crystal	symmetry	case	functional	result	measured
SrBi2O6	P-31m	at 3 GPa	MACE-MPA-0 (machine-learned potential)	V/N 16 Å³ per atom	SrBi2O6 (P-31m) at ambient pressure: volume 15.77 Å³/atom (diffraction)
NaBaScWO$_{6}$	F$\bar{4}$3m	-	vdW-DF2	bulk modulus B 140 GPa	-
SiN2	Pa-3	+1.5% uniaxial strain along [110], other dimensions held	GFN1-xTB (tight binding)	energy relative to the unstrained structure 3.455 meV per atom; stress along the uniaxial loading direction (positive for tension) 9.438 GPa	-
YSc$_{2}$InN$_{4}$	R3m	-	CAM-B3LYP	calculated band gap 5.0 eV	-
ordered AlP$_{0.5}$Sb$_{0.5}$	Pmc2$_{1}$	at 2 GPa	WC	V/N 24 Å³ per atom	-
BaSrNBr	R3m	-	DFT-HSE06	electron effective mass 0.64 m_e	-
KLa$_{2}$NbO$_{6}$	C2/m	biaxially strained by -1% in the (001) plane	HSEsol	calculated minimum direct band gap 5.222 eV; energy relative to the unstrained structure 2.119 meV per atom; mean biaxial stress (tension positive) -2.242 GPa	-
AlTe	R3m	-	PET-MAD-S 1.6+D3(BJ) (machine-learned potential)	average κ$_{L}$ at 300 K 19.24 W/m·K; phonon thermal conductivity κ$_{ph}$ in the plane normal to c at 300 K 27.88 W/m·K; κ$_{ph}$ ∥ c at 300 K 1.959 W/m·K; κ$_{l}$,avg (300 K, no isotope scattering) 21.87 W/m·K	-
Mg$_{2}$La$_{3}$Sn	Cmmm	-	SG4	formation energy per atom -0.4 eV per atom	-
Zr$_{3}$Co$_{2}$In$_{3}$	P$\bar{6}$2m	-	DFT-PBEsol	V/N 18 Å³ per atom	-
CaAg$_{2}$SiSe$_{2}$S$_{2}$	C2	-	DFT-r2SCAN	V/N 23 Å³ per atom	-
Rb2SnH6	Fm-3m	-	r2SCAN+SOC	V/N 17 Å³ per atom	-